formula & space group & system & functional & remark & computed band gap [eV] & measured \\
\hline
VPO5 & C2/c & - & LAK & - & 1.47 & - \\
Zr2Ti4FeAs2 & Amm2 & - & PBEsol+DMFT & - & 0.00 & - \\
La2Ir4GaGe3 & P-4m2 & - & r2SCAN+SOC & - & 0.00 & - \\
BaEu2Cu6Al3 & C2/m & +1.2% biaxial strain in the (010) plane & HSE12s & - & 0.00 & - \\
KAlSiO$_4$ & I$\bar{4}$ & - & LDA & - & 4.77 & - \\
YBO$_2$Se & Cmc2$_1$ & ε_[010] = -1.2%, uniaxial & SCAN & - & 2.77 & unstrained YBO2Se (Cmc21): band gap = 3.45 eV (optical) \\
CO$_2$ & Pbcn & pressure: 4 GPa & B1WC & - & 8.37 & - \\
MnCoSb$_3$ & Cmmm & - & optPBE-vdW & - & 0.00 & - \\
HfPdAg & I4mm & -1% uniaxial strain along [110] & HSE06 & - & 0.00 & - \\
InAl$_5$AsSb$_5$ & P3m1 & - & PBEsol & - & 0.00 & - \\
Ca$_3$SnSe$_4$ & P4/mmm & - & sX-LDA & - & 0.60 & - \\
Ni$_2$SbAsO$_8$ & Imm2 & - & HSE06 & doubtful & 1.66 & - \\
Ca$_2$SnO$_4$ & Pbam & - & LDA & - & 2.81 & band gap = 5.05 eV \\
VMo$_3$B$_4$ & Cmc2$_1$ & Cmc21-ordered, unlike-pair fraction 40% & PBEsol & - & 0.00 & - \\
FePdB$_2$ & Imma & FM & r2SCAN & - & 0.00 & - \\
BaGe$_3$O$_4$ & P$\bar{6}$2c & - & GW (G₀W₀@HSE06) & - & 3.70 & - \\